Calculated properties

crystal & symmetry & experiment & theory & V/N [Å3/atom] \\
\hline
Ge3Si5 & P1, #1 & - & Tersoff (force field) & 19.3 \\
In2Li3 & R-3m, #166 & volume 19.18 Å³/atom (diffraction) & PET-MAD-S 1.6 (machine-learned potential) & 18.9 \\
RhTi & R-3m, #166 & RhTi (P4/mmm): volume 14.95 Å³/atom (diffraction) & DFT-PBEsol & 14.9 \\
AsCu3P & Pmm2, #25 & - & PET-OMAD-S (machine-learned potential) & 15.7 \\
AlN3ScY & Imm2, #44 & - & PET-OMat-S (machine-learned potential) & 11.8 \\
AlKTe2 & I4/mcm, #140 & - & DFT-PBEsol & 31.2 \\
Al2InN3 & P3m1, #156 & - & DFT-PBE & 12.3 \\
Nb2SSe3Te4W2 & P3m1, #156 & - & rVV10 & 24.4 \\